| Crystal | Space group | System | Method | Remark | Result | observed |
|---|---|---|---|---|---|---|
| monoclinic ordered CdGeP$_{0.5}$As$_{1.5}$ | C2 | - | AK13 | - | calculated direct band gap 0.777 eV | - |
| rhombohedral CdSiF$_6$ | R$\bar{3}$ | - | r2SCAN+D3(BJ)-ATM | - | calculated direct band gap 6.246 eV | - |
| SrCa2P2 | P-3m1 | - | DFT-HSE06 | - | calculated direct band gap 2.748 eV | - |
| trigonal Cd$_2$HgZn$_3$Se$_6$ | P3m1 | same cell size and shape as Cd$_2$HgZn$_3$S$_6$ | DFT (LDA) | - | calculated direct band gap 0.380 eV | - |
| monoclinic ordered In$_{0.25}$Ga$_{0.25}$Al$_{0.5}$N | C2/m | external pressure of 8 GPa | PBE0 | - | calculated direct band gap 4.564 eV | - |
| orthorhombic Cu$_2$SiSe$_3$ | Imm2 | - | HISS | doubtful | calculated direct band gap 1.048 eV | - |
| cubic HgRh$_2$O$_4$ | Fd$\bar{3}$m | - | AM05 | - | calculated direct band gap 0.513 eV | - |
| CuGa3As2Te2 | P-4m2 | -0.5% biaxial strain in the (110) plane | DFT-HSE06 | - | calculated direct band gap 0.964 eV | - |
| orthorhombic Al$_4$NPAs$_2$ | Amm2 | same cell size and shape as Ga$_4$NPAs$_2$ | HISS | - | calculated direct band gap 0.417 eV | - |
| monoclinic C$_2$HgN$_2$S$_2$ | C2/m | - | r2SCAN+rVV10+SOC | - | calculated direct band gap 2.726 eV | - |
| YAl3O6 | R3 | +1.5% uniaxial strain along [0001] | HISS | - | calculated direct band gap 8.244 eV; elastic strain energy 1.974 meV per atom; stress along the uniaxial loading direction (positive for tension) 4.527 GPa | - |
| monoclinic CaMg$_3$Se$_4$ | Cm | external pressure of 3 GPa | GW (G0W0 from r2SCAN) | - | calculated direct band gap 3.510 eV | - |
| rhombohedral B$_2$AsSb | R3m | +3% strain along the [1$\bar{1}$00] axis, no transverse cell relaxation | SOGGA | - | calculated direct band gap 0.991 eV | - |
| K6Au2IBr3 | C2 | - | DFT-HSE06 | - | calculated direct band gap 3.861 eV | - |
| hexagonal K$_2$NaBi | P6$_3$/mmc | - | r2SCAN-L | - | calculated direct band gap 0.243 eV | - |
| monoclinic Sc$_2$Se$_3$ | C2/c | - | DFT-HSE06 | - | calculated direct band gap 1.647 eV | Sc2Se3 (Fddd): band gap 2.13 eV |
| monoclinic ordered GaP$_{0.25}$As$_{0.75}$ | Pm | same cell size and shape as Al$_4$PAs$_3$ | DFT-r2SCAN | - | calculated direct band gap 1.104 eV | GaP0.25As0.75 (alloy, F-43m): band gap 1.72 eV (film, photoluminescence) |
| trigonal ordered Ga$_{0.75}$Al$_{0.25}$As | P3m1 | - | DFT-r2SCAN | - | calculated direct band gap 1.097 eV | Ga0.75Al0.25As (alloy, F-43m): band gap 1.81 eV (film, 300 K, direct, reflectivity) |
| monoclinic SrV$_2$O$_6$ | C2/m | - | DSH | - | calculated direct band gap 5.399 eV | - |
| tetragonal Cs$_2$AlF$_5$ | P4/mmm | - | DSH | - | calculated direct band gap 12.00 eV | - |
| BaZrO3 | I4/mcm | +1.5% shear strain between [110] and [001] | DFT-PBEsol | - | calculated direct band gap 3.245 eV | unstrained BaZrO3 (cubic perovskite, Pm-3m): smallest direct gap 4.89 eV (UV-visible transmittance) |
| SrW2O6 | C2/m | -1.5% biaxial strain in the (001) plane, other dimensions held | HISS+SOC | - | calculated direct band gap 3.080 eV; elastic strain energy 7.531 meV per atom; mean in-plane normal stress in the tension-positive convention -6.048 GPa | - |
| SrO4Br2 | Ccce | - | HSE06+D3 | - | calculated direct band gap 3.704 eV | - |
| orthorhombic AtCl$_3$ | Cmc2$_1$ | applied [100]–[001] shear of +3.6% | M05 | - | calculated direct band gap 3.285 eV | - |
| Ca2MgN2 | C2/m | +1% biaxial strain in the (001) plane, other dimensions held | DFT-HSE06 | - | calculated direct band gap 1.157 eV; elastic strain energy 1.889 meV per atom; mean in-plane normal stress in the tension-positive convention 1.692 GPa | - |
| BSi2P | I-42d | at 12 GPa | M06-SX | - | calculated direct band gap 0.725 eV | - |
| triclinic RbAsCl$_3$F | P1 | - | SCAN0 | - | calculated direct band gap 5.771 eV | - |
| orthorhombic Ca$_2$MgPAs | Cmc2$_1$ | - | DFT-r2SCAN | - | calculated direct band gap 1.896 eV | - |
| rhombohedral Ga$_2$B$_5$N$_6$P | R3m | - | DFT-HSE06 | doubtful | calculated direct band gap 1.408 eV | - |
| tetragonal TiSnO$_4$ | I4$_1$/amd | - | DFT-PBEsol | - | calculated direct band gap 2.730 eV | - |
| monoclinic Sc$_2$AlN$_3$ | C2/m | same cell size and shape as Sc$_2$GaN$_3$ | evGW@r2SCAN | - | calculated direct band gap 2.821 eV | - |
| monoclinic ordered Cd$_{0.75}$Zn$_{0.25}$O | Pm | - | DFT-HSE06 | - | calculated direct band gap 1.078 eV | Cd0.75Zn0.25O (alloy, Fm-3m): optical gap 2.8 eV |